Simulation summary

Ga1 N1 (under biaxial strain of +2% in the (101̄0) plane) was studied in HSE06 (remark: without LO-TO splitting), where its top optical phonon equals 675 cm⁻¹. Experiment gives unstrained Ga1 N1 (P63mc) a highest zone-centre phonon of 692 cm⁻¹ (300 K, inelastic x-ray scattering).
Within r2SCAN, O3 S1 Zn4 in #121 (pressure: 12 GPa) is found to have a lattice constant a of 4.680 Å, a lattice constant c of 9.042 Å, a density of 5.728 g/cm³, a mean distance to the nearest neighbour of 1.970 Å, a shortest distance from S to its first shell of neighbours of 2.217 Å and a longest distance from S to its first shell of neighbours of 2.217 Å.